DFT results

Compound  Symmetry  Case  experiment  Method  Remark  Result
Al3P2As  Imm2  -  -  LDA  -  softest optical mode frequency at q = 0 (negative if unstable) 110.5 1/cm
C15 ZrMo2  -  -  -  EAM (force field)  -  softest optical mode frequency at q = 0 (negative if unstable) 124.5 1/cm
zinc-blende gallium phosphide  #216  at 4 gigapascals  GaP (F-43m): electron mass = 0.25 m_e (n-type, cyclotron mass, B along [100], pulsed-field cyclotron resonance)  LDA  -  electron effective mass m* 0.31 m_e
hexagonal close-packed rhenium  -  -  -  WC  -  ρ0λ along c 4.469 10⁻¹⁶ Ω m²
LaAuGe (lanthanum gold germanide)  #186  at 1.5 gigapascals  -  PBEsol  doubtful  density of states within about 0.2 eV of the Fermi energy 0.162 states/eV per atom
delafossite silver indium oxide  -  +3% equibiaxial strain in (0001)  unstrained AgInO2 (3-layer polytype, R-3m): smallest direct gap = 3.0 eV (powder, diffuse reflectance)  HSE06@PBE  -  computed minimum direct energy gap 2.528 eV
AgCuSn2 intermetallic  #156  -  -  PBE  doubtful  average Fermi velocity 9.321 10⁵ m/s
3R-cuprous aluminate  -  -  highest zone-centre phonon = 773 cm⁻¹ (delafossite 3R, powder, 300 K, Raman spectroscopy)  PBEsol  without LO-TO splitting  highest optical phonon frequency at Γ 753 1/cm
PbSb2O6  P-31m  at 6 GPa  -  PET-OMat-S (machine-learned potential)  -  directionally averaged lattice thermal conductivity κL at room temperature 7.144 W/m·K; κL perpendicular to c at room temperature 8.401 W/m·K; κL along the c axis at room temperature 4.629 W/m·K; average lattice thermal conductivity of the isotopically pure crystal at room temperature 7.173 W/m·K
ordered Ta0.5Nb0.5Mo  #10  -  -  PBEsol  -  electrical resistivity at 300 K 5.5 μΩ cm
B6O  R-3m  -1% biaxial strain in the (0001) plane  unstrained B6O (R-3m): volume = 7.37 Å³/atom (diffraction)  PBEsol  -  atomic volume 7.2 Å^3/atom
platinum(II) sulfide  #131  -2.25% strain applied along the [001] axis  -  PBEsol  doubtful  directionally averaged hole effective mass (harmonic mean) 0.343 m_e
rhombohedral antimony  -  -1% equibiaxial strain in (0001)  unstrained Sb (R-3m): volume = 30.21 Å³/atom (299 K, diffraction)  SevenNet-0 (machine-learned potential)  -  atomic volume 31.8 Å^3/atom
w-BN  P63mc  at 9 GPa  BN (F-43m) at ambient pressure: volume = 5.91 Å³/atom (diffraction)  PET-MAD-S 1.6 (machine-learned potential)  -  atomic volume 5.8 Å^3/atom
rock-salt lead(II) sulfide  -  -1.5% equibiaxial strain in (111)  -  PET-MAD-S 1.6 (machine-learned potential)  -  strain-induced change in total energy 2.678 meV per atom; half-trace of the in-plane stress tensor (compression negative) -1.079 GPa
ordered Hf0.75Ti0.25N  #123  -  -  PET-OMAD-S (machine-learned potential)  without LO-TO splitting  highest optical phonon frequency at Γ 644 1/cm
YAuO2 (yttrium gold oxide)  #194  -  -  PBEsol  without LO-TO splitting  highest optical phonon frequency at Γ 686 1/cm
CsCl-type ruthenium aluminide  -  -  volume = 13.39 Å³/atom (diffraction)  SevenNet-0 (machine-learned potential)  -  atomic volume 13.6 Å^3/atom
zinc-blende beryllium selenide  #216  -  -  MS2  -  electron effective mass m* 0.35 m_e
NaCl-type strontium selenide  -  -  bulk modulus = 45 GPa (powder, high-pressure X-ray diffraction)  PBE  -  bulk modulus 41 GPa
TiCu  P4/mmm  on the lattice of TiAl  -  PW91  doubtful  magnetic moment 0.00 Bohr magnetons per atom
β-lithium antimonide  -  -  -  LDA  -  bulk modulus 37 GPa
alpha-quartz silica  #152  +1% equibiaxial strain in (0001)  -  Tersoff (force field)  -  strain-induced change in total energy 0.881 meV per atom; half-trace of the in-plane stress tensor (compression negative) 1.039 GPa
B4 zinc oxide  -  -  highest zone-centre phonon = 552 cm⁻¹ (the silent B1 mode, at 10 K, by inelastic neutron scattering, on a single crystal)  PBEsol  without LO-TO splitting  highest optical phonon frequency at Γ 535 1/cm